DFT results

formula & symmetry & system & theory & result & lab value \\
\hline
half-Heusler zirconium nickel tin & F-43m & - & r2SCANh & cell volume per atom 19 A^3/atom & volume 19.04 Å³/atom (diffraction) \\
A15 Nb3Al & Pm-3n & - & optB86b-vdW & lattice parameter a 5.167 Å & a = 5.184 Å (Cr3Si type) \\
titanium dibromide & P-3m1 & - & r2SCAN+D4 & cell volume per atom 27 A^3/atom & - \\
Ba3ThSe7 & Imm2 & - & rev-vdW-DF2 & cell volume per atom 31 A^3/atom & - \\
Ta4AlC3 MAX phase & - & - & PBE0 & formation energy -0.6 eV atom⁻¹ & - \\
scheelite-type lead molybdate & - & - & DFT-PBE & formation energy -1.8 eV atom⁻¹ & formation enthalpy -1051.9 kJ/mol (wulfenite, 298.15 K) \\
Tm2CdS4 & Fd-3m & - & DFT-PBE & lattice parameter a 11.178 Å & a = 11.1 Å (spinel) \\
tetraberyllium boride & P4/nmm & - & r2SCAN+D4 & isotropic modulus of rigidity 163 GPa; E (polycrystalline average) 354 GPa; isotropic Poisson ratio ν 0.0856; second-order elastic constant C11 391 GPa; second-order elastic constant C12 -17.7 GPa; second-order elastic constant C13 50.5 GPa & shear modulus 135 GPa (ceramic, contains BeO and BeB2 impurities and some porosity), Poisson's ratio 0.094 (ceramic, 1.5% voids) \\
FeV2O4 & Fd-3m & - & RPBE & isotropic modulus of rigidity 38.7 GPa; E (polycrystalline average) 108 GPa; isotropic Poisson ratio ν 0.393; second-order elastic constant C11 205 GPa; second-order elastic constant C12 150 GPa; second-order elastic constant C13 150 GPa & - \\
Na2Ga2GeS6 & Fdd2 & based on the r2SCAN crystal structure & B3LYP & calculated bandgap 4.1 eV & band gap 3.29 eV (orthorhombic) \\
CsTa3O6(SeO3)2 & P-3m1 & - & PBE0 & cell volume per atom 16 A^3/atom & volume 15.47 Å³/atom (293 K, diffraction) \\
K2CuGa3Se6 & C2/c & - & AM05 & formation energy -0.8 eV atom⁻¹ & - \\
cubic perovskite potassium cobalt fluoride & - & - & r2SCAN+D3 & calculated minimum direct band gap 1.82 eV & - \\
NaCrSi2O6 pyroxene & - & - & PBE0 & cell volume per atom 11 A^3/atom & volume 10.47 Å³/atom (diffraction) \\
C15 LaRu2 & Fd-3m & - & MS2 & formation energy -0.1 eV atom⁻¹ & - \\
CaFe4Sb12 & Im-3 & - & BEEF-vdW & lattice parameter a 9.270 Å & a = 9.156 Å (powder X-ray diffraction) \\